First-principles data

r2SCAN run on IrCu2Al7 [P4/mnc] finished: cell volume per atom = 15.1 Å³/atom
r2SCAN run on Sr₂Au₃As [Fmmm] finished: cell volume per atom = 25.2 Å³/atom
r2SCAN run on Rb2Cd3In [Pmma] finished: cell volume per atom = 34.4 Å³/atom
r2SCAN+rVV10 run on Sr₄SeS₃ [C2/m] finished: cell volume per atom = 28.0 Å³/atom
r2SCAN+rVV10 run on DySiO [R-3m] finished: cell volume per atom = 17.0 Å³/atom
r2SCAN run on YRhGe2 [Immm] finished: cell volume per atom = 18.8 Å³/atom
r2SCAN run on HfIn [P4/mmm] finished: cell volume per atom = 21.3 Å³/atom
r2SCAN+rVV10 run on β-ruthenium tetraphosphide finished: cell volume per atom = 15.5 Å³/atom [experiment: volume 15.44 Å³/atom (diffraction)]
r2SCAN run on Cu₂CdSn₃S₈ [R-3m] finished: cell volume per atom = 21.9 Å³/atom
r2SCAN+rVV10 run on K2Cu5Te5 [Cmcm] finished: cell volume per atom = 25.1 Å³/atom
r2SCAN run on HgCd2S3 [Cc] finished: cell volume per atom = 25.6 Å³/atom
r2SCAN+rVV10 run on MgGa2SiN4 [I-42m] finished: cell volume per atom = 10.9 Å³/atom